Q: What does DFT-r2SCAN give for TbTh31 in Pm-3m (remark: 4f levels left out)?
A: The theoretical electronic band gap is 0.0 eV.

Task: estimate the r²SCAN+rVV10 result for α-cristobalite SiO2 in P41212.
Answer: mass per unit volume 2.47 g/cm^3, energy relative to competing phases 16 meV per atom and atomisation energy per atom 6.54 eV/atom
Experimentally, it has a density of 2.26 g/cm³ (cristobalite, X-ray density, phase in fly ash sintered at 1200 C, X-ray diffraction) and a cohesive energy of 6.4 eV per atom (α-cristobalite).

Task: estimate the the study of a defect in DD-RSH-CAM (on r²SCAN+rVV10's structures) result for H_i in Ca3VN3 in Cmcm.
Answer: EA − E_VBM of the defect (DD-RSH-CAM) 2.32 eV, depth of the deepest CTL from the closest band edge (DD-RSH-CAM functional) 1.14 eV and DD-RSH-CAM donor ionization energy of interstitial hydrogen (level below EC) 1.14 eV

Q: What does DFT-HSE06 give for Ba2Cu(AsO4)2 in C2/m?
A: The total magnetic moment per atom is 0.0 Bohr magnetons per atom.

Task: estimate the DD-r²SCANH with spin-orbit coupling result for Lu2ZrO5 in C2/c.
Answer: theoretical electronic band gap 7.0 eV

Task: estimate the DFT-r2SCAN result for BaDyCuTe3 in Cmcm.
Answer: volume 31 Å3/atom

Q: What does r²SCAN+rVV10 give for SnGe4Te4S(0001) in R3m (remark: may be polar)?
A: The surface energy γ is 0.4 J m⁻².

Task: estimate the DFT-r2SCAN result for the (10-14) surface of ZnSn(BO3)2 in R-3.
Answer: surface energy γ 1.0 J m⁻²

Q: What does DFT-r2SCAN give for HfRhGa2 in Cmcm?
A: The incompressibility is 159 GPa.

Task: estimate the r²SCAN, against HSE06's band edges result for H_i in ZrSn2O6 in P-31m.
Answer: donor CTL below the CB minimum 0.47 eV, acceptor CTL w.r.t. VBM 4.74 eV, depth of the deepest CTL from the closest band edge 0.47 eV and formation energy of H_i⁺ at the VBM relative to H2 gas -2.68 eV

Task: estimate the r²SCAN, against HSE06's band edges result for S_i in Ca2MgO3 in P-3m1.
Answer: donor CTL below the CB minimum 3.93 eV, acceptor CTL w.r.t. VBM 4.12 eV and depth of the deepest CTL from the closest band edge 1.80 eV

Task: estimate the DFT-HSE06 result for Sr3BiN in P6_3/mmc.
Answer: theoretical electronic band gap 0.8 eV
In the lab, Sr3BiN (Pm-3m) shows a band gap of 0.89 eV (powder, diffuse reflectance).

Q: What does DFT-HSE06 give for Hg2Mo2O7 in P-1?
A: The theoretical electronic band gap is 3.4 eV.

Q: What does r²SCAN+rVV10 give for LaSn5 in P4/mmm?
A: The incompressibility is 57 GPa.

Q: What does DFT-r2SCAN give for Sr2LaBiO6 in P2_1/c?
A: The heat of formation is -2.6 eV/atom.

Q: What does DFT-r2SCAN give for MgIn7Si4F24 in P-43m?
A: The heat of formation is -2.7 eV/atom.

Task: estimate the DFT-r2SCAN result for Y2NiGaSn5 in Amm2.
Answer: average energy of a set of vacancies 1.12 eV

Task: estimate the vdW-DF3-opt2 result for SiTe (silicon monotelluride) in R3m.
Answer: total magnetic moment per atom 0.0 Bohr magnetons per atom

Task: estimate the r²SCAN+rVV10 result for YCuTeS in P2_1/c (remark: another defect is cheaper).
Answer: lowest energy change on exchanging the positions of two dissimilar atoms 3.07 eV

Task: estimate the DFT-r2SCAN result for Ti2ZnN in R-3m.
Answer: heat of formation -1.1 eV/atom

Task: estimate the HSE06, as a correction to r²SCAN result for Zn8TeSe7(110) in F-43m.
Answer: HSE06 electron affinity 4.05 eV and HSE06 E_vac − E_VBM at the most stable surface 6.11 eV

Task: estimate the DFT-r2SCAN result for Re3Ni in P6_3/mmc.
Answer: heat of formation -0.1 eV/atom

Q: What does DFT-HSE06 give for CaHgO2 in R-3m?
A: The theoretical Eg^dir is 4.31 eV, the mass per unit volume is 6.48 g/cm^3 and the energy relative to competing phases is -129 meV per atom.

Q: What does a hybrid's calculation of manganese's light (HSE06 ΔSCF on r²SCAN+U's structure, scaled to measurement) give for Mg2CdSeS2 in Cmc21?
A: The Mn²⁺ photoluminescence (PL) energy is 2.222 eV.